First-principles data

According to DFT-PBEsol, NiPdSi₂ (P2₁) has a mean atomic volume of 12.6 Å³ per atom.
According to CHGNet 0.3.0 (machine-learned potential), Hf3SiO8 (Cmmm) has a mean atomic volume of 10.2 Å³ per atom.
According to MACE-MPA-0 (machine-learned potential), MnFeNi₂ (Imm2) ((001) in-plane biaxial strain of +0.5%) has a mean atomic volume of 11.7 Å³ per atom.
According to DFT-PBEsol, FeNi₂O₃ (P3̄m1) ((101̄0) in-plane biaxial strain of +0.8%) (remark: not the ground state) has a mean atomic volume of 9.1 Å³ per atom.
According to GFN1-xTB (tight binding), Mo4S3Se4Te (P3m1) (remark: doubtful: it relaxed to a cell whose proportions differ from the given one's by over 8%) has a mean atomic volume of 19.1 Å³ per atom.
At the DFT-PBE level, MgZn₅O₆ (P3m1) shows a mean atomic volume of 12.4 Å³ per atom.
At the GFN1-xTB (tight binding) level, ZrSi₂N₄ (I4̄2d) shows a mean atomic volume of 11.3 Å³ per atom.
According to EAM (force field), bcc Fe (Im3̄m) has a mean atomic volume of 11.6 Å³ per atom. Experiment gives it a volume of 11.70 Å³/atom (8 K, diffraction).
At the rigid-ion Morse (force field) level, Ba2TiSnO6 (P4/mmm) (+2.4% uniaxial strain along [001]) shows a mean atomic volume of 13.5 Å³ per atom.
At the rigid-ion Morse (force field) level, ordered Sn₀.₅Si₀.₅O₂ (Cmmm) shows a mean atomic volume of 10.1 Å³ per atom.
According to DFT-PBEsol, BaPbZrHfO6 (P4mm) (at 5 GPa) has a mean atomic volume of 13.9 Å³ per atom.
According to DFT-PBEsol, LuVIn (Fmm2) ((010) in-plane biaxial strain of +1.5%) has a mean atomic volume of 21.0 Å³ per atom.
At the DFT-PBEsol level, Ba₃RhNbO₇ (I4mm) ((100) in-plane biaxial strain of +1.2%) shows a mean atomic volume of 14.9 Å³ per atom.
At the DFT-PBE level, ScZnTlC₂ (P4̄m2) (under 5 GPa pressure) shows a mean atomic volume of 16.0 Å³ per atom.
At the DFT-PBE level, PbAs₂Sb₂O₉ (I4/mmm) shows a mean atomic volume of 15.4 Å³ per atom.
According to SevenNet-l3i5 (machine-learned potential), PbAl₂TiO₆ (P4/mmm) (under 5 GPa pressure) has a mean atomic volume of 9.9 Å³ per atom.